Simulation summary

1. lithium metaantimonate in C2/m: r2SCAN ΔHf -1.84 eV atom⁻¹
2. SnS, doped with 10^18.35 cm⁻³ Na, grown at 500 °C with anion share 1: r²SCAN log₁₀(p/cm⁻³) 20.04, acceptor energy level 0.00141 eV, log₁₀(compensating charge density/cm⁻³) 13.02, log10 dopant solubility [cm^-3] 20.48, supersaturation in energy terms -0.453 eV
3. TiN: the TiN(001) surface with 1 Hf, 1 N and 2 H added, structure 93dc1a: r2SCAN E − E_initial -5.85 eV
4. Ba3Tb8CdPd4O20 in I4: r2SCAN ΔHf -2.83 eV atom⁻¹
5. PbZn2SnO6 in R-3, (0001) surface: r²SCAN+rVV10 valence band maximum below the vacuum level 7.08 eV
6. calcium nitride chloride in R-3m: r2SCAN D_calc 2.84 g/cm^3, E_compound − E_competing phases -135 meV/atom, crystal binding energy relative to isolated atoms 4.39 eV atom⁻¹
7. MgBeNH in P3m1: r2SCAN magnetic moment per atom 0.00 μB/atom
8. solid solution of 40 mol% GaSb in GaAs, Be-doped at a level of 10^18.85 cm⁻³, after growth at 500 °C with anion share 0.5: HSE (33% exact exchange) defect energies in mass action (remark: an upper limit) log₁₀(compensating charge density/cm⁻³) 12
9. PuPdSi3 in I4mm: r2SCAN mean atomic volume 17.4 Å3/atom
10. Ba-Ce-Rh compound Ba2Ce4Rh11 in P-3m1: PBE ΔHf -0.51 eV atom⁻¹
11. Ba2ZrTiO6 (barium zirconium titanium oxide) in Fm-3m, pH: 7: a Pourbaix diagram (r²SCAN+rVV10, with tabulated energies of ions and oxides) thermodynamic driving force for aqueous decomposition at pH 7 and a potential of 1.23 V 0.19 eV atom⁻¹, atomic fraction lost to dissolution or gas evolution at pH 7 and 1.23 V (excluding O and H) 50 %, V(O-containing solid products)/V(parent) at pH 7, E = 1.23 V 0.5
12. LaPt3B in P4mm: r²SCAN+rVV10 calculated band gap 0.00 eV
13. niobium-doped MoS2 with a dopant concentration of 10^19.4 cm⁻³, annealed at 425 °C after growth at 900 °C, an anion share of 0.4 and a hydrogen partial pressure of 10^−3.5 bar: HSE06 defect energies in mass action (remark: hydrogen from H2 or its compound with the anion, whichever gives it the lower chemical potential) log₁₀(p/cm⁻³) 18.29, log10 dopant solubility [cm^-3] 20.35, supersaturation in energy terms -0.489 eV
14. Y2Ni2O7 in Fd-3m: PBEsol magnetic moment per atom 0.00 μB/atom
15. HgCd2F6 in I4/mmm: HSE06 calculated min. direct gap 4.07 eV
16. Tl3SbTeS2 in P2_12_12_1: HSE06+D3 ΔHf -0.31 eV atom⁻¹